formula	symmetry	system	measured	method	remark	highest Γ-point phonon frequency [1/cm]
Al3InAs4	P-43m	with the lattice vectors of InGa3As4	-	r2SCAN+D4	without LO-TO splitting	373
Cr4ZrVC4	C2/m	-	-	PET-OMat-S (machine-learned potential)	without LO-TO splitting	698
calcium selenide	Fm-3m	with the lattice vectors of PbSe	unstrained CaSe (Fm-3m): highest zone-centre phonon = 168 cm⁻¹ (single crystal, infrared reflection)	DFT (PBEsol)	without LO-TO splitting	138
molybdenum diselenide	-	nanosheet, ε_biax = -2% in plane	-	Stillinger-Weber (force field)	without LO-TO splitting	402
NaCl-type scandium bismuthide	-	-0.5% axial strain in the [111] direction	-	DFT (PBEsol)	without LO-TO splitting	198
rock-salt hafnium carbide	Fm-3m	ε = +2% along [001], all other strain components zero	-	PET-MAD-S 1.6 (machine-learned potential)	without LO-TO splitting	417
cubic lithium bismuthide	Fm-3m	-	-	optB88-vdW	without LO-TO splitting	312
KScTi2O6	I-42m	-	-	MACE-MPA-0+D3(BJ) (machine-learned potential)	without LO-TO splitting	798